formula; space group; case; experiment; theory; result
B20 osmium monosilicide; -; -; band gap = 0.34 eV (direct); GW (G₀W₀@PBE); theoretical smallest direct gap 0.894 eV
B3 aluminum phosphide; -; under uniaxial strain of -0.75% in the [001] direction; -; BLYP+D3(BJ); volume 20.4 Å³/atom
hcp Tc; P63/mmc; -; volume = 14.30 Å³/atom (diffraction); AM05; volume 13.8 Å³/atom
PbSiCSn; P3m1; -; -; PET-MAD-S 1.6 (machine-learned potential); volume 22.3 Å³/atom
GeSi5N8; Pm; (100) biaxial strain, ε = -1.2%; -; DFT (PBE); theoretical smallest direct gap 4.368 eV
La2NiAl8; P4/mmm; +3.38% shear deformation between [001] and [110]; -; revPBE; density of states within about 0.4 eV of the Fermi level 0.394 states/eV per atom
rock-salt TiN; Fm-3m; -; volume = 9.51 Å³/atom (diffraction); DFT-LDA; volume 9.1 Å³/atom
Zr3Fe8Al; R3m; -; -; DFT (PBE); net magnetic moment 1.03 μB/atom